Calculations on cubic scandium fluoride (uniaxial strain ε = -2% along [110]) with HSE06 yield a calculated smallest direct gap of 9.254 eV.

Calculations on InAl4N4As (I-4) with HSE06 yield a calculated smallest direct gap of 2.788 eV and a hole mass (harmonic mean over directions) of 1.875 m_e.

With HSE06, we obtain for LiIrSi2O6 (R3) a calculated smallest direct gap of 4.710 eV, a hole mass (harmonic mean over directions) of 2.776 m_e, a shear modulus (Hill average) of 104.3 GPa, a Young's modulus (Hill average) of 272.0 GPa, an elastic constant C11 of 443.7 GPa and an elastic constant C12 of 151.4 GPa.

With TM, we obtain for orthorhombic silicon monosulfide (No. 36) (uniaxial strain ε = +1.5% along [100]) (remark: doubtful: the gap is so narrow that the bands may be crossed or inverted) a calculated smallest direct gap of 0.201 eV.

Calculations on MgSc2Se2Te2 (C2) with r²SCAN yield a calculated smallest direct gap of 1.983 eV.

When Ca3Ti2O7 (Cmc21) is measured, the band gap is 3.94 eV (single crystal, 300 K, optical absorption). With PBE0, we obtain for layered perovskite Ca$_3$Ti$_2$O$_7$ a calculated smallest direct gap of 4.818 eV.

With HSE06, we obtain for monoclinic ordered In$_{0.8}$Al$_{0.1}$Ga$_{0.1}$P$_{0.6}$Sb$_{0.4}$ (No. 5) a calculated smallest direct gap of 0.565 eV.

Calculations on monoclinic ordered SnS$_{0.8}$Se$_{1.2}$ (No. 12) with r²SCAN0 yield a calculated smallest direct gap of 2.445 eV.

With HSE12, we obtain for orthorhombic CdZn$_2$STe$_2$ (No. 21) (ε$_{biax}$ = +2% in the (001) plane) a calculated smallest direct gap of 1.117 eV.

With r²SCAN, we obtain for tetragonal CaRuO$_4$ (No. 141) a calculated smallest direct gap of 1.177 eV.

With MS2, we obtain for trigonal Zn$_3$Se$_2$Te (No. 156) a calculated smallest direct gap of 0.774 eV.

Calculations on CsSbN2 (Fd-3m) with LC-ωPBE yield a calculated smallest direct gap of 7.095 eV.

Experiment gives CdSiAs2 (chalcopyrite, I-42d) at ambient pressure a band gap of 1.55 eV (298 K, direct). Calculations on chalcopyrite CdSiAs2 (I-42d) (at 2 GPa) with HSE06 yield a calculated smallest direct gap of 1.683 eV.

With rVV10, we obtain for triclinic C$_{16}$H$_{12}$N$_8$Te$_2$ (No. 2) a calculated smallest direct gap of 1.761 eV.

Calculations on orthorhombic B$_5$NPAs$_3$ (No. 44) with HSE06 yield a calculated smallest direct gap of 1.113 eV.

With M05, we obtain for ScPbIO6 (P312) a calculated smallest direct gap of 4.309 eV and a median energy of the optical transitions of 10.26 eV.

With PBEsol, we obtain for rhombohedral magnesium cyanamide (No. 166) a calculated smallest direct gap of 4.496 eV.

Calculations on hexagonal Na$_3$Ba$_3$Sb$_2$Bi (No. 189) (P = 3 GPa) with TPSSh yield a calculated smallest direct gap of 1.162 eV.

In experiments on Ca3SiO (Pnma) at ambient pressure, the band gap is 0.87 eV (powder, diffuse reflectance). Calculations on orthorhombic Ca$_3$SiO (No. 62) (P = 3 GPa) with HSE06 yield a calculated smallest direct gap of 0.544 eV.

With optB88-vdW, we obtain for monoclinic C$_4$H$_3$BrN$_2$ (No. 14) (P = 4 GPa) a calculated smallest direct gap of 3.003 eV.

Calculations on CdHg3Zn3Te7 (R3m) (+2.4% biaxial strain in the (0001) plane) with BLYP+D3(BJ) (remark: doubtful: the gap is so narrow that the bands may be crossed or inverted) yield a calculated smallest direct gap of 0.098 eV.

Calculations on rhombohedral ordered RhSbSe$_{0.25}$S$_{0.75}$ (No. 146) with HSE06 yield a calculated smallest direct gap of 1.766 eV and a hole mass (harmonic mean over directions) of 0.341 m_e.

With vdW-DF-cx, we obtain for rhombohedral CSi$_5$ (No. 155) a calculated smallest direct gap of 0.924 eV.

With M06, we obtain for trigonal Be$_3$Zn$_3$Se$_4$Te$_2$ (No. 156) a calculated smallest direct gap of 2.712 eV.